Simulation summary

Task: estimate the PBEsol result for LiCo2Si (Fm-3m).
Answer: volume per atom 9.8 Å3/atom

Task: estimate the LAK result for WAu6Sn (P4/mmm).
Answer: DOS within ~0.2 eV of EF 0.469 states/eV per atom

Q: What does PBEsol give for CsIrTe2 (P6_3/mmc)?
A: The hole effective mass mh* harmonically averaged over directions is 1.080 m₀, the GH is 26.74 GPa, the VRH Young's modulus is 67.95 GPa, the C11 is 108.0 GPa and the C12 is 43.42 GPa.

Q: What does MACE-MPA-0 (machine-learned potential) give for Ac4N2SeO2 (C2/m) (remark: doubtful: the cell and its end members may not have kept one structure)?
A: The formation energy referenced to the C2/m phases of Ac4N2O3 and Ac4N2Se3 is 47.08 meV/atom.

Q: What does vdW-DF-C09 give for RbLiCdF6 (P312)?
A: The bulk modulus B0 is 29 GPa.

Task: estimate the mBEEF result for AgMnO2 (C2/m) (ε_biax = +2% in the (100) plane) (remark: not the ground state).
Answer: maximum site-projected spin moment 3.766 Bohr magnetons

Task: estimate the PET-OMat-S (machine-learned potential) result for zinc blende gallium(III) nitride (F-43m) (+3% axial strain in the [111] direction).
Answer: volume per atom 12.0 Å3/atom
In the lab, unstrained GaN (P63mc) shows a volume of 11.52 Å³/atom (diffraction).

Task: estimate the HSE06 result for TaV3Pt4 (I4/mmm).
Answer: volume per atom 14.4 Å3/atom

Q: What does MACE-MPA-0 (machine-learned potential) give for Sr2PbO4 (strontium orthoplumbate) (P2_1/m)?
A: The volume per atom is 19.5 Å3/atom.
Measurements on Sr2PbO4 (Pbam) find a volume of 15.47 Å³/atom (diffraction).

Task: estimate the optB88-vdW result for NaLaVO4 (P4/nmm) (-2.25% axial strain in the [001] direction) (remark: not the ground state).
Answer: magnetic moment per atom 0.12 Bohr magnetons per atom

Q: What does rev-vdW-DF2 give for Si2AsN3 (P2_1)?
A: The calculated bandgap energy is 1.96 eV.

Task: estimate the HSE06 result for Mo3AsP2 (P-6m2).
Answer: formation energy -0.60 eV/atom